{"compound": "tetragonal Pb3SnTi2O9", "space_group": "P4/mmm", "method": "MACE-MPA-0 (machine-learned potential)", "cell volume per atom [Å3/atom]": 13.0}
{"compound": "cubic BeY3PS4", "space_group": "P-43m", "system": "-4.5% biaxial (001) strain at constant perpendicular cell length", "method": "PBE", "average nearest-neighbor distance [angstrom]": 2.308, "minimum first-shell coordination distance d_min of S [angstrom]": 1.996, "maximum first-shell S–neighbour separation r_max [angstrom]": 1.996}
{"compound": "alpha-gallium oxide", "method": "optB88-vdW", "electron effective mass m* [mₑ]": 0.23, "measured": "Ga2O3 (alpha (corundum, rhombohedral), R-3c): electron mass = 0.316 m_e (film, along c, infrared ellipsometry)"}
{"compound": "W2Zr2Se7Te", "space_group": "P3m1", "system": "on the lattice of W2Mo2Se7Te", "method": "rev-vdW-DF2", "average nearest-neighbor distance [angstrom]": 2.608, "mean bond length between the Zr site and its 6 nearest neighbours [angstrom]": 2.642}
{"compound": "monoclinic HfMoV2O8", "space_group": "P2", "method": "PBE", "cell volume per atom [Å3/atom]": 12.4}
{"compound": "CsSnI2Br perovskite", "space_group": "P4/mmm", "system": "ordered Pmmm structure", "method": "PBEsol", "energy relative to the ordered P4/mmm structure [meV atom⁻¹]": 0.003}
{"compound": "orthorhombic MnFe2Pd4Pt5", "space_group": "Pmm2", "method": "PBEsol", "D(E) averaged from about 0.4 eV below to about 0.4 eV above E_F [states/eV per atom]": 0.918, "spin polarization near E_F [%]": -26.79, "maximum local spin moment [Bohr magnetons]": 3.786}
{"compound": "monoclinic NaTlSb2Se4", "space_group": "C2/m", "system": "under uniaxial strain of +2% in the [001] direction", "method": "HSE06@PBE", "calculated lowest direct bandgap [eV]": 0.973}